At the CHGNet 0.3.0 (machine-learned potential) level, zinc-blende ZnO shows a volume per atom of 12 Å³/atom. Measurements on ZnO (P63mc) find a volume of 11.90 Å³/atom (293 K, diffraction).
At the DFT (PBE) level, hexagonal Li3P [P63/mmc] shows a volume per atom of 15 Å³/atom. In the lab, Li3P (P63/mmc) shows a volume of 14.63 Å³/atom (167 K, diffraction).
At the MEAM (force field) level, rock-salt TiC [Fm-3m] (+2.25% [110]/[001] shear strain) shows a lowest zone-centre optic mode frequency (negative when imaginary) of 687.6 1/cm.
At the DFT (PBEsol) level, zinc-blende AlAs [F-43m] (remark: without LO-TO splitting) shows a highest optical phonon frequency at Γ of 354 1/cm. Measurements on it find a highest zone-centre phonon of 363 cm⁻¹ (zinc blende, Raman).
According to DFT (PBEsol), half-Heusler LuNiBi [F-43m] has a volume per atom of 21 Å³/atom.
According to LDA+SOC, AuPd2In [P-3m1] (remark: doubtful) has an electronic density of states near the Fermi level (within about 0.2 eV) of 0.447 states/eV per atom and a mean Fermi speed of 6.296 10⁵ m/s.
At the SCAN level, NaNCO [R3m] (at 7.5 GPa) shows an electron effective mass of 0.59 m₀.
According to revPBE, gamma-TiAl (ε_biax = +3% in the (001) plane) has a volume per atom of 17 Å³/atom.
At the DFT (PBEsol) level, rock-salt NbC (at 7.5 GPa) shows an EPC constant λ of 0.749 and an electron mean free path at 300 K of 4.592 nm. Measurements on NbC (rock salt, Fm-3m) at ambient pressure find an electron–phonon coupling constant of 0.6 (powder, by McMillan's formula, specific heat and Tc with McMillan formula).
At the DFT (r2SCAN) level, LiGa2 [Fm-3m] (using the AuGa2 cell parameters) shows an electronic density of states near the Fermi level (within about 0.2 eV) of 0.386 states/eV per atom, a mean Fermi speed of 11.99 10⁵ m/s, a c11 of 24.86 GPa, a c12 of 24.63 GPa, a c44 of -3.24 GPa and a polarization-averaged intraband plasma energy of 9.102 eV.
At the DFT (LDA) level, PbTiO3 [P4mm] (at 4 GPa) shows a calculated minimum vertical band gap of 1.766 eV.
According to revPBE, body-centered cubic V (at 8 GPa) has a calculated Eg of 0.0 eV. As measured, V (Im-3m) at ambient pressure has a band gap of 0 eV (a metal, no gap).
At the DFT (PBE) level, Sc2InN3 [I4/mmm] (uniaxially strained by -2.4% along [001]) shows a calculated Eg of 0.6 eV.
At the DFT (PBEsol) level, CaNi2P2 [I4/mmm] shows a c-axis resistivity scaling figure of merit (ρ0λ) of 9.681 10⁻¹⁶ Ω m².
At the PET-OMAD-S (machine-learned potential) level, MgAl2O4 spinel (at 1.5 GPa) shows an isotropic average of the lattice thermal conductivity tensor at 300 K of 32.06 W/m-K and a lattice thermal conductivity (κxx + κyy + κzz)/3 at 300 K with one isotope per element of 32.49 W/m-K. Experimentally, MgAl2O4 (Fd-3m) at ambient pressure has a thermal conductivity of 15 W/(m K) (ceramic).
According to DFT (PBEsol), B2 IrAl [Pm-3m] (at 10 GPa) has a unit cell dimension a of 2.954 Å, a ρ of 14.12 g cm⁻³, a mean nearest-neighbor separation of 2.558 Å, a min. Ir–1NN distance of 2.558 Å, a maximum first-shell bond length around iridium of 2.558 Å and a change in cell volume of -3.624 %. Experimentally, IrAl (B2, Pm-3m) at ambient pressure has a = 2.988 Å (Ir-rich, nominal 49 at.% Al, ingot alloy, XRD). Experimentally, IrAl (Pm-3m) at ambient pressure has a density of 13.709 g/cm³ (X-ray).
According to DFT (PBEsol), Ni3Pb2Se2 [R-3m] (using the Ni3Pb2S2 cell parameters) has a mean nearest-neighbor separation of 2.404 Å and a mean distance between the selenium site and the 3 closest atoms of 2.257 Å.
At the DFT (r2SCAN) level, HfSiC2 [P-4m2] (ε_biax = -2% in the (001) plane) shows a calculated Eg of 0.0 eV.
According to DFT (PBEsol), GaAlN2 [R3m] (at 3 GPa) (remark: without LO-TO splitting) has a highest optical phonon frequency at Γ of 721 1/cm.
According to DFT (PBE), Sc3AlN4 [P3m1] (using the Ga3AlN4 cell parameters) has a calculated minimum vertical band gap of 2.912 eV.
At the PET-MAD-S 1.6 (machine-learned potential) level, TiCd [P4/nmm] (ε_biax = +2% in the (001) plane) shows an E_strained − E_unstrained of 4.173 meV/atom and a mean in-plane normal stress in the tension-positive convention of 1.509 GPa.
At the PET-MAD-S 1.6 (machine-learned potential) level, SrMgSi [P-6m2] shows a bulk modulus of 37 GPa.
According to LDA (VWN), MgZn3O4 [Pm-3m] (remark: doubtful: it includes the strain energy of another functional's geometry) has an excess enthalpy over a mechanical mixture of Fm-3m MgO and Fm-3m ZnO of -6.804 meV/atom.
According to DFT (r2SCAN), TaWNbRu [F-43m] has a lowest zone-centre optic mode frequency (negative when imaginary) of 150.1 1/cm and an electron mean free path at 300 K of 16.11 nm.
At the DFT (PBEsol) level, TiAlCu2 [P4mm] shows a bulk modulus of 139 GPa.
According to PW91, WNb3 [P4/mmm] has an electronic density of states near the Fermi level (within about 0.2 eV) of 1.090 states/eV per atom, a mean Fermi speed of 5.402 10⁵ m/s, a shear modulus (VRH average) of 38.81 GPa, a VRH Young's modulus of 109.4 GPa, a c11 of 292.4 GPa and a c12 of 163.9 GPa.
According to DFT (LDA), B2 PdCu [Pm-3m] (-1% uniaxial strain along [110]) has a mean Fermi speed of 3.701 10⁵ m/s, an E_strained − E_unstrained of 0.590 meV/atom and a σ_uniaxial (tensile > 0) of -1.328 GPa.
At the DFT (LDA) level, Ta2Ag [P-3m1] (using the Mo2Ag cell parameters) shows a calculated Eg of 0.0 eV.
According to WC, AuLi [P63/mmc] has a volume per atom of 18 Å³/atom.
At the PET-OMAD-S (machine-learned potential) level, InCuS2 [P3m1] shows a volume per atom of 19 Å³/atom. When InCuS2 (I-42d) is measured, the volume is 21.20 Å³/atom (diffraction).
At the DFT (PBE) level, inverse perovskite Ba3PbO [Pm-3m] shows a volume per atom of 34 Å³/atom. When it is measured, the volume is 32.54 Å³/atom (diffraction).
At the hybrid DFT (HSE06) level, T2-MgAl2C2 [P-3m1] (-1.6% biaxial strain in the (11-20) plane) shows a calculated Eg of 2.4 eV.